First-principles data

Q: What does HSE06@PBE give for InNbO4 (C2/m)?
A: The calculated band-gap energy is 5.29 eV.

Task: estimate the PBEsol result for FePt2Ni (P-6m2).
Answer: mean atomic volume 13.3 A^3/atom

Q: What does HSE06@PBE give for ordered In0.75Ga0.25Te0.25Se0.75 (P3m1)?
A: The calculated Eg (direct) is 0.932 eV.

Task: estimate the PBE0@PBE result for ordered Si0.5Ge0.5 (Cm).
Answer: calculated band-gap energy 1.62 eV
In experiments on Si0.5Ge0.5 (alloy, amorphous), the optical gap is 1.45 eV (film, hydrogenated a-Si,Ge:H, about 50 at.% Ge, glow discharge, Tauc plot).

Q: What does PBE give for Zn5Mg2O7 (Cm) (biaxial ε∥ = +2.4%, (001) plane)?
A: The calculated band-gap energy is 1.18 eV.

Task: estimate the HSEsol result for MnScSr2O5F (Pmmm) (remark: not the ground state).
Answer: net magnetization 0.31 μ_B/atom

Task: estimate the PBE result for CdLu2S4 thiospinel.
Answer: mean atomic volume 24.5 A^3/atom
In experiments on it, the volume is 23.41 Å³/atom (diffraction).

Q: What does LDA give for Cd3ZnS4 (P-43m) (at 3 GPa) (remark: doubtful)?
A: The static εr is 9.1.

Task: estimate the AM05 result for HfTaSi (P3212).
Answer: calculated band-gap energy 0.00 eV

Q: What does LDA give for I-aurous bromide (I41/amd) (biaxial ε∥ = +1%, (110) plane) (remark: doubtful: it relaxed to a cell whose proportions differ from the given one's by over 8%)?
A: The strain energy per atom is 0.413 meV per atom and the direction-averaged in-plane stress σip (positive for tension) is 0.270 GPa.

Task: estimate the r2SCAN result for AgTh2 (I4/mcm) (constrained to the Th2Cu lattice).
Answer: lowest q = 0 optical phonon frequency ν_opt (minus sign if imaginary) 65.69 cm-1

Task: estimate the PET-OMAD-S (machine-learned potential) result for ZnLaPO (P4/nmm) (biaxial ε∥ = +0.5%, (100) plane).
Answer: strain energy per atom 0.292 meV per atom and direction-averaged in-plane stress σip (positive for tension) 0.531 GPa